Simulation summary

Compound & Symmetry & System & Method & Remark & Result & experiment \\
\hline
Sr2TaO4 & I4/mmm & +1.5% uniaxial strain along [100] & WC & - & near-Fermi-level density of states (DOS, window half-width ≈ 0.2 eV) 0.368 states/eV per atom & - \\
Hf5Mn4Ru & P4/mmm, tetragonal & - & MACE-MPA-0 (machine-learned potential) & - & average volume per atom 16.2 Å3/atom & - \\
FeOBr & P2/c & - & B1WC & - & maximum spin magnetic moment on a single atom 3.983 μB & - \\
BaCa3Ni6Cu2 & R3m & - & PBEsol & - & E_form -0.08 eV atom⁻¹ & - \\
BeHg2Te3 & Cmc2_1, orthorhombic & - & PBEsol & doubtful: two programs disagree under PBEsol & k (589 nm) 1.451 & - \\
CuV2O6 & P-1, triclinic & under uniaxial strain of +2% in the [001] direction & SCAN & - & maximum spin magnetic moment on a single atom 0.684 μB & unstrained CuV2O6 (triclinic, P-1): ordered moment = 0.72 μB (for Cu, 0 K, powder neutron diffraction with NMR extrapolation) \\
VMoNi8 & P4/m, tetragonal & - & HSE06 & - & second-order elastic constant C33 309.5 GPa; second-order elastic constant C44 128.1 GPa; Poisson's ratio (Hill) 0.334; speed of sound (longitudinal, polycrystalline) 6.178 km/s; transverse acoustic velocity vT in polycrystalline form 3.087 km/s; Debye temperature from elastic wave velocities 463.7 K & - \\
Zr2IrRu3 & R-3m, rhombohedral & biaxially strained by -0.75% in the (0001) plane & rMS-RPBEl & - & strain energy per atom 2.521 meV atom⁻¹; mean in-plane stress (negative in compression) -3.178 GPa & - \\
BaNiBiO6 & P312, trigonal & same cell size and shape as BaPtBiO6 & PBEsol & doubtful: the average over energy may be far from the value at the Fermi level itself, and can even change the other way & near-Fermi-level density of states (DOS, window half-width ≈ 0.2 eV) 0.942 states/eV per atom & - \\
CsCrSb2S7 & C2, monoclinic & - & OFR2 & - & net magnetic moment μ 0.27 μB per atom & - \\
Pd3Pt2Ni3 & R3m, rhombohedral & - & PBEsol & - & near-Fermi-level density of states (DOS, window half-width ≈ 0.2 eV) 1.561 states/eV per atom; spin polarisation in the vicinity of the Fermi level -55.94 %; maximum spin magnetic moment on a single atom 0.845 μB & - \\
Zr2PbP & P6_3/mmc, hexagonal & - & N12 & - & average volume per atom 21.0 Å3/atom & - \\
wurtzite InN & P63mc & +1.5% shear strain between [11-20] and [1-100] & WC & - & strain energy per atom 0.553 meV atom⁻¹; stress in shear 0.745 GPa & - \\
Sn3Ge & I-42d & on the lattice of InSn3 & AM05 & - & near-Fermi-level density of states (DOS, window half-width ≈ 0.2 eV) 0.519 states/eV per atom & - \\
Fe3Co2Ni7 & C2, monoclinic & biaxially strained by -2% in the (001) plane & PBEsol & - & net magnetic moment μ 1.26 μB per atom & - \\
LaGaH6 & R-3m, rhombohedral & - & MACE-MPA-0 (machine-learned potential) & - & average volume per atom 9.5 Å3/atom & - \\
TaTiNbW4Cr & R-3m & R-3m order with 100% unlike pairs & r2SCAN & - & E_form 0.06 eV atom⁻¹ & - \\
NaScBi2O6 & R3 & - & SevenNet-0 (machine-learned potential) & - & E_form -1.79 eV atom⁻¹ & - \\
W5SiN6 & P3m1, trigonal & - & r2SCAN & - & ρ 12.69 g/cm^3; ⟨dNN⟩ 1.935 angstrom; length of lattice vector a 2.885 angstrom; c lattice constant 18.72 angstrom; average distance from the Si site to its 4 nearest neighbors 1.746 angstrom & - \\
MgZnC & F-43m & - & HSE06+BSE & - & median photon energy of the optical transitions 4.580 eV & - \\
La3B2C2N2 & C2/m & - & r2SCAN & - & length of lattice vector a 13.03 angstrom; unit-cell parameter b 3.806 angstrom; c lattice constant 6.680 angstrom; ρ 5.691 g/cm^3; ⟨dNN⟩ 1.802 angstrom; β (conventional cell) 120.2 degrees & - \\
Ir5Ni & Amm2, orthorhombic & - & r2SCAN & - & length of lattice vector a 4.367 angstrom; unit-cell parameter b 2.719 angstrom; c lattice constant 13.96 angstrom; ρ 20.43 g/cm^3; ⟨dNN⟩ 2.649 angstrom; shortest center-to-vertex distance in the Ir coordination polyhedron 2.627 angstrom & - \\
PuGe & Pnma & +1% biaxial strain in the (100) plane & PBEsol & - & average volume per atom 22.3 Å3/atom & - \\
CaZn & Pm-3m, cubic & - & optB88-vdW & - & near-Fermi-level density of states (DOS, window half-width ≈ 0.4 eV) 0.632 states/eV per atom & - \\
Ni5Au3 & Cmmm, orthorhombic & - & r2SCAN & - & average volume per atom 13.2 Å3/atom & - \\
Ba2CoNaN & P4/mmm, tetragonal & - & HSE06 & - & E_form 0.06 eV atom⁻¹ & - \\
CrPt5 & P4/mmm & - & r²SCAN+SOC & - & near-Fermi-level density of states (DOS, window half-width ≈ 0.2 eV) 1.185 states/eV per atom; maximum spin magnetic moment on a single atom 2.990 μB; highest atom-resolved orbital moment mL in absolute value 0.058 μB & - \\
YI3 & P63/m & on the lattice of NpI3 & r2SCAN & - & lowest zone-center optical phonon frequency (negative if imaginary) 35.43 1/cm & - \\
MgCdCu4O6 & Pmm2, orthorhombic & - & PBEsol & - & near-Fermi-level density of states (DOS, window half-width ≈ 0.4 eV) 0.324 states/eV per atom & - \\
Pd2Co3Pt2Ni & I-4m2, tetragonal & biaxially strained by +1.5% in the (100) plane & r²SCAN+rVV10 & doubtful: the cells may differ in a second way, such as a distortion that only some of them made, so their differences needn't come from the stated change & near-Fermi-level density of states (DOS, window half-width ≈ 0.2 eV) 0.901 states/eV per atom & - \\
SrRuO3 & P2_1/m, monoclinic & - & SCAN+rVV10 & doubtful & conduction-band effective mass 2.71 m_e & - \\
PtAgIr6 & P4/mmm, tetragonal & - & HSE06 & - & bulk modulus K 325 GPa & - \\